{"compound": "Ca3RuO6", "space_group": "P21/c", "method": "r²SCAN", "formation energy [eV per atom]": -2.42}
{"compound": "CN7Ti8", "space_group": "Fm-3m", "method": "a Pourbaix diagram (r²SCAN, with tabulated energies of ions and oxides)", "share of its atoms other than O and H that dissolve or leave as gas at pH 0 and 0 V [%]": 100, "volume of the solids with oxygen that it turns into at pH 0 and 0 V, over its own": 0.0, "driving force to decompose in water at pH 0 and 0 V [eV per atom]": 1.21}
{"compound": "Co2NZr8", "space_group": "C2/m", "method": "r²SCAN", "formation energy [eV per atom]": -0.47}
{"compound": "MoN2Zr", "space_group": "P4/mmm", "system": "nonmagnetic calculation", "method": "r²SCAN", "density [g/cm³]": 8.07, "cohesive energy [eV/atom]": 6.26, "states at Fermi level [per eV per atom]": 0.647}